Task: estimate the PBEsol result for SrBiO2I (Cmcm) (+0.5% biaxial strain in the (010) plane).
Answer: length of lattice vector a 5.888 Å, unit-cell parameter b 13.33 Å, unit-cell edge length c 5.771 Å, density ρ 6.680 g/cm3, mean nearest-neighbour distance 2.535 Å and shortest I–X distance (X in the first shell) 3.517 Å
Experiment gives SrBiO2I (Cmcm) a = 5.872, b = 13.534, c = 5.736 Å (diffraction, on the paper's own axes).

Task: estimate the EAM (force field) result for NiCuAl (F-43m, no. 216).
Answer: second-order elastic constant C11 115.0 GPa, second-order elastic constant C12 103.6 GPa and second-order elastic constant C44 -3.24 GPa

Q: What does PBE give for MgYAuPb (F-43m, no. 216) (+1% biaxial strain in the (001) plane) (remark: without LO-TO splitting)?
A: The ω_max(Γ) is 171 cm⁻¹.

Task: estimate the PET-OMAD-S (machine-learned potential) result for Sn3GeSi8 (Cm) (-1% uniaxial strain along [010]).
Answer: strain-induced change in total energy 0.725 meV per atom and axial stress under uniaxial loading (tensile positive) -1.006 GPa

Task: estimate the WC result for Fe3SSe2 (P-6m2, no. 187).
Answer: net spin moment 1.10 μB per atom

Task: estimate the PBEsol result for K2PbClF6 (Fm-3m, no. 225) (remark: without LO-TO splitting).
Answer: ω_max(Γ) 451 cm⁻¹

Q: What does rev-vdW-DF2 give for Cd2Si2As3I3 (Cm, no. 8)?
A: The E_form is -0.17 eV per atom.

Task: estimate the PET-OMat-S (machine-learned potential) result for SnSiO4 (Cmmm, no. 65).
Answer: atomic volume 10.2 Å3/atom

Task: estimate the PET-MAD-S 1.6 (machine-learned potential) result for NaIn5S8 (F-43m).
Answer: lowest zone-center optical phonon frequency (negative if imaginary) 40.01 cm⁻¹

Task: estimate the SevenNet-0 (machine-learned potential) result for ScInSiGeO7 (P1, no. 1) (+1.2% biaxial strain in the (001) plane).
Answer: strain-induced change in total energy 2.151 meV per atom and average in-plane normal stress (+ tensile, − compressive) 2.248 GPa

Q: What does PBE give for KLaTi2O6 (P4/mmm, no. 123) (-2.4% biaxial strain in the (001) plane, other dimensions held) (remark: doubtful)?
A: The m_e* is 0.60 mₑ.

Task: estimate the LAK result for K2AuInCl6 (Fm-3m) (remark: doubtful: it includes the strain energy of another functional's geometry).
Answer: E_form -1.54 eV per atom

Task: estimate the LDA result for C15 HfV2 (Fd-3m) (+2% biaxial strain in the (001) plane).
Answer: density of states within about 0.2 eV of the Fermi energy 2.020 states/eV per atom

Task: estimate the HSE06 result for C (R-3m) (+2% biaxial strain in the (0001) plane).
Answer: calculated band gap 0.00 eV
In experiments on unstrained C (diamond), the band gap is 5.5 eV (indirect, CVD diamond, EELS).

Q: What does PBE give for ZnSnCl6 (R-3, no. 148)?
A: The calculated band gap is 1.73 eV.

Q: What does SCAN give for Hf2ZrVO8 (Cmmm, no. 65)?
A: The net spin moment is 0.08 μB per atom.

Q: What does PBEsol give for Ti2PdAu (Pmm2) (-0.75% uniaxial strain along [001])?
A: The length of lattice vector a is 2.767 Å, the unit-cell parameter b is 4.628 Å, the unit-cell edge length c is 4.864 Å, the density ρ is 10.64 g/cm3, the mean nearest-neighbour distance is 2.755 Å and the shortest Pd–X distance (X in the first shell) is 2.761 Å.

Task: estimate the PET-OMat-S (machine-learned potential) result for Nb2Ti2CN3 (Cmmm, no. 65) (-2.25% uniaxial strain along [001], other dimensions held).
Answer: strain-induced change in total energy 8.287 meV per atom and axial stress under uniaxial loading (tensile positive) -11.55 GPa

Q: What does PET-MAD-S 1.6 (machine-learned potential) give for Si5C4Ge (R3m, no. 160)?
A: The atomic volume is 12.6 Å3/atom.

Task: estimate the PET-OMat-S (machine-learned potential) result for SnGePb3 (Cm).
Answer: Voigt–Reuss–Hill shear modulus 11.88 GPa and E_VRH 31.52 GPa

Q: What does r2SCAN give for γ-Sn3N4 (at 3 GPa)?
A: The calculated minimum direct band gap is 1.086 eV.
In experiments on Sn3N4 (γ, spinel, Fd-3m) at ambient pressure, the band gap is 1.55 eV.

Task: estimate the PET-MAD-S 1.6 (machine-learned potential) result for HfTiO4 (P21/c, no. 14) (-1% uniaxial strain along [100]).
Answer: strain-induced change in total energy 0.682 meV per atom and axial stress under uniaxial loading (tensile positive) -1.885 GPa

Q: What does r2SCAN give for Ge5C7 (Cm, no. 8) (at 4 GPa)?
A: The atomic volume is 11.8 Å3/atom.

Task: estimate the PBE result for Pb4SSeTe2 (Fmmm).
Answer: calculated band gap 0.44 eV

Q: What does PET-OMat-S (machine-learned potential) give for Ba2TiSnO6 (Pmm2, no. 25) (+0.5% uniaxial strain along [001])?
A: The atomic volume is 14.1 Å3/atom.

Q: What does MACE-MPA-0+D3(BJ) (machine-learned potential) give for InGa3Se2S2 (P3m1, no. 156) (+1.2% biaxial strain in the (10-10) plane)?
A: The atomic volume is 25.4 Å3/atom.

Q: What does PBE give for double perovskite La2CrFeO6 (R-3) (-3% uniaxial strain along [0001], other dimensions held) (remark: not the ground state)?
A: The mean nearest-neighbour distance is 2.069 Å, the shortest Fe–X distance (X in the first shell) is 1.976 Å and the maximum distance from Fe to its first-shell neighbors is 1.976 Å.

Q: What does HSE06 give for cubic CsSnBr3 (Pm-3m) (-1.2% biaxial strain in the (111) plane)?
A: The calculated minimum direct band gap is 0.508 eV.

Task: estimate the SevenNet-l3i5+D3(BJ) (machine-learned potential) result for BaSrHf2O6 (Pmm2) (+2% biaxial strain in the (100) plane).
Answer: atomic volume 14.7 Å3/atom

Task: estimate the MACE-MPA-0 (machine-learned potential) result for ScAlN2 (P4/mmm, no. 123) (+0.8% biaxial strain in the (110) plane).
Answer: strain-induced change in total energy 1.630 meV per atom and average in-plane normal stress (+ tensile, − compressive) 3.132 GPa

Q: What does PBEsol give for LaNiZn2 (Cmmm, no. 65) (+3.6% uniaxial strain along [010])?
A: The length of lattice vector a is 4.066 Å, the unit-cell parameter b is 18.84 Å, the unit-cell edge length c is 3.936 Å, the density ρ is 7.231 g/cm3, the mean nearest-neighbour distance is 2.617 Å and the shortest La–X distance (X in the first shell) is 3.053 Å.

Q: What does PBEsol give for NaMo6Se8 (R-3, no. 148) (+3% biaxial strain in the (10-10) plane)?
A: The unit-cell edge length c is 12.07 Å, the density ρ is 6.545 g/cm3, the mean nearest-neighbour distance is 2.557 Å, the shortest Se–X distance (X in the first shell) is 2.493 Å, the maximum distance from Se to its first-shell neighbors is 2.917 Å and the lattice strain perpendicular to the (10-10) planes is -3.094 %.
Experiment gives unstrained NaMo6Se8 (R-3) a = 9.572, c = 11.716 Å (300 K, diffraction).